First-principles data

HfHgGa2 (P4/mmm) by PBEsol -> bulk modulus 112 GPa
Nb5Ni (Cmmm, No. 65), ε_[001] = -2%, uniaxial by MACE-MPA-0 (machine-learned potential) -> volume 17 Å³ per atom [lab value: unstrained Nb5Ni (Fd-3m): volume 16.44 Å³/atom (diffraction)]
C14H24Pb2 (C2/m, No. 12) by rVV10 -> volume 11 Å³ per atom
Ag2HgSiSSe3 (Cm) by MACE-MPA-0 (machine-learned potential) -> bulk modulus 36 GPa